We ran PBEsol on tetragonal Ga₂ZnGeO₆ in P4/mmm, tetragonal and found that its ΔHf is -0.79 eV atom⁻¹.
When orthorhombic Al₃RhCa₄ in Pmm2, orthorhombic is calculated with SevenNet-l3i5 (machine-learned potential), the ΔHf is -0.36 eV atom⁻¹.
When LaAu4Sn3 in P4/mmm is calculated with PBEsol, the ΔHf is -0.39 eV atom⁻¹.
We ran r2SCAN on orthorhombic Hf₂SSeTe₂ in Pmm2, orthorhombic and found that its ΔHf is -1.13 eV atom⁻¹.
We ran PBEsol on rhombohedral WCoF₆ in R3̄, rhombohedral and found that its ΔHf is -2.09 eV atom⁻¹.
We ran r2SCAN on tetragonal Cu₂Gd₂S₅ in P4₂/m, tetragonal and found that its ΔHf is -1.31 eV atom⁻¹.
We ran MS2 on monoclinic Al₂Li₂SeTe₃ in C2, monoclinic (remark: doubtful: it includes the strain energy of another functional's geometry) and found that its ΔHf is -0.88 eV atom⁻¹.
We ran PBEsol on monoclinic Hf₂WO₆ in C2, monoclinic (remark: doubtful) and found that its ΔHf is -2.53 eV atom⁻¹.
We ran PBEsol on trigonal Nb₂LiNaS₄ in P3̄m1, trigonal and found that its ΔHf is -1.38 eV atom⁻¹.
We ran PET-OMat-S (machine-learned potential) on triclinic Pb₄Mg₄Te₃SSe₄ in P1, triclinic and found that its ΔHf is -0.75 eV atom⁻¹.
When orthorhombic SnSr₂P₂ in Immm, orthorhombic is calculated with BLYP (remark: doubtful: it includes the strain energy of another functional's geometry), the ΔHf is -0.81 eV atom⁻¹.
We ran MACE-MPA-0 (machine-learned potential) on rhombohedral La₃O in R3̄c, rhombohedral and found that its ΔHf is -1.45 eV atom⁻¹.
When rhombohedral Zn₂Hg₂CdTe₅ in R3m, rhombohedral is calculated with LDA (remark: doubtful: it includes the strain energy of another functional's geometry), the ΔHf is -0.13 eV atom⁻¹.
When monoclinic Ni₃Fe₄Pt in C2, monoclinic is calculated with PET-OMat-S (machine-learned potential), the ΔHf is -0.06 eV atom⁻¹.
We ran AM05 on tetragonal In₆NiCuPd₄ in I4/mmm, tetragonal (remark: doubtful: it includes the strain energy of another functional's geometry) and found that its ΔHf is -0.37 eV atom⁻¹.
We ran r2SCAN on Au4Ga in I-42m and found that its ΔHf is -0.01 eV atom⁻¹.
When cubic GaNiIrFe in F4̄3m, cubic is calculated with r2SCAN, the ΔHf is -0.29 eV atom⁻¹.
When monoclinic ScRb₂SbS₄ in P2/m, monoclinic is calculated with SevenNet-0 (machine-learned potential), the ΔHf is -1.18 eV atom⁻¹.
We ran PBEsol on Sn3Te2Se in R32 and found that its ΔHf is -0.21 eV atom⁻¹.
We ran r2SCAN on triclinic Pd₂La₃CaSi₂ in P1, triclinic and found that its ΔHf is -0.77 eV atom⁻¹.
When rhombohedral PbZr₂B in R3̄m, rhombohedral is calculated with PBEsol, the ΔHf is -0.54 eV atom⁻¹.
We ran rSCAN on tetragonal AlKMg₂Te₄ in I4̄2m, tetragonal (remark: doubtful: it includes the strain energy of another functional's geometry) and found that its ΔHf is -0.93 eV atom⁻¹.
We ran PBEsol on BaRu2SnO6 in P4/mmm (remark: doubtful) and found that its ΔHf is -1.42 eV atom⁻¹.
When Cu3AsS4 in Pmc21 is calculated with r2SCAN, the ΔHf is -0.23 eV atom⁻¹. In the lab, Cu3AsS4 (phase not stated) shows a formation enthalpy of -172.2 kJ/mol (298 K, EMF).
When orthorhombic Bi₂Sn₂Mg in Cmc2₁, orthorhombic is calculated with PBEsol, the ΔHf is -0.06 eV atom⁻¹.
We ran optB88-vdW on La3Se4 in R-3m and found that its ΔHf is -1.98 eV atom⁻¹. In experiments on La3Se4 (I-43d), the formation enthalpy is -1340 kJ/mol (298 K).
When rhombohedral InLa₃Te₆ in R3m, rhombohedral is calculated with r²SCAN+rVV10 (remark: doubtful: it includes the strain energy of another functional's geometry), the ΔHf is -1.36 eV atom⁻¹.
We ran AM05 on tetragonal Ta₂Ge in I4/mmm, tetragonal and found that its ΔHf is -0.21 eV atom⁻¹.
When PdSi in F-43m is calculated with RPA@r²SCAN, the ΔHf is 0.13 eV atom⁻¹. Measurements on PdSi (Pnma) find a formation enthalpy of -54 kJ/mol, or -0.28 eV/atom.
We ran AM05 on Mn3Cr5 in Im-3m (remark: doubtful: it includes the strain energy of another functional's geometry) and found that its ΔHf is 0.02 eV atom⁻¹.
When Ba4TiRu3O12 in R-3m is calculated with AM05 (remark: doubtful: it includes the strain energy of another functional's geometry), the ΔHf is -2.29 eV atom⁻¹.
When orthorhombic PbAu₃La₄ in Pmm2, orthorhombic is calculated with WC, the ΔHf is -0.68 eV atom⁻¹.